DFT results

We ran r2SCAN on InGa4AlN6 [Cm] and found that its min. optical phonon freq. at Γ (imag. as negative) is 135.0 cm-1, its mean electronic dielectric constant ε_∞ is 5.469 and its n_∞ (orientational average) is 2.339.

When trigonal VSn₂S₆ [P3̄m1, trigonal] (under 2 GPa pressure) is calculated with LDA, the spin polarisation near the Fermi level is 74.26 % and the maximum local spin moment is 1.367 μB.

We ran PBEsol on rhombohedral AlBNAs [R3m, rhombohedral] (under biaxial strain of -2.25% in the (0001) plane) and found that its min. optical phonon freq. at Γ (imag. as negative) is 152.2 cm-1.

We ran WC on Hf2ZrTiN4 [Cmmm] and found that its mean density of states in a window of roughly ±0.2 eV centred on E_F is 0.351 states/eV per atom.

When trigonal MgZnSbI [P3m1, trigonal] is calculated with PBEsol (remark: doubtful: the cell is unstable against strain in DFT), the elastic modulus C11 is 32.53 GPa, the elastic modulus C12 is 40.08 GPa, the elastic modulus C13 is 13.29 GPa, the elastic modulus C33 is 35.75 GPa and the elastic modulus C44 is 5.84 GPa.

We ran PBE on cubic ordered Ta₀.₂₅Nb₀.₇₅C [Pm3̄m, cubic] (remark: without LO-TO splitting) and found that its highest optical phonon frequency at Γ is 584 cm-1.

We ran PBE on orthorhombic ordered Hg₀.₅Zn₀.₅S₀.₅Te₀.₅ [Pmm2, orthorhombic] and found that its min. optical phonon freq. at Γ (imag. as negative) is 30.02 cm-1.

When orthorhombic ordered PbZr₀.₅Ti₀.₅O₃ [Pmm2, orthorhombic] is calculated with PBE, the unit-cell parameter a is 4.022 Å, the b is 7.965 Å, the density is 7.479 g/cm³ and the average nearest-neighbour interatomic distance is 2.039 Å.

When a nanosheet of AsSbS₃ is calculated with PBE (remark: doubtful), the ionization energy is 6.0 eV.

We ran LDA on trigonal MnSnN₂ [P3m1, trigonal] and found that its heat of formation is -0.2 eV per atom.

We ran PBE+D3(BJ) on ZrPtSe4 [P2/m] and found that its minimum first-shell coordination distance d_min of Zr is 2.666 Å and its distance from Zr to its farthest first-shell neighbor is 2.687 Å.

When trigonal Pd₂CoNi [P3m1, trigonal] is calculated with LDA, the calculated energy gap is 0.0 eV.

When cubic Cr₄C₃N [Pm3̄m, cubic] is calculated with r²SCAN+rVV10 (remark: not the ground state), the mean density of states in a window of roughly ±0.2 eV centred on E_F is 0.342 states/eV per atom, the spin polarisation near the Fermi level is 45.66 % and the maximum local spin moment is 2.303 μB.

When alpha-germanium monotelluride [R3m, rhombohedral] is calculated with LDA (remark: without LO-TO splitting), the highest optical phonon frequency at Γ is 126 cm-1. Experimentally, it has a highest zone-centre phonon of 123 cm⁻¹ (Raman).

When rhombohedral silver indium oxide [R3̄m, rhombohedral] is calculated with LDA, the calculated energy gap is 0.0 eV. In experiments on it, the band gap is 2.0 eV.

We ran PBE on trigonal In₂BPSb₂ [P3m1, trigonal] (remark: without LO-TO splitting) and found that its highest optical phonon frequency at Γ is 496 cm-1.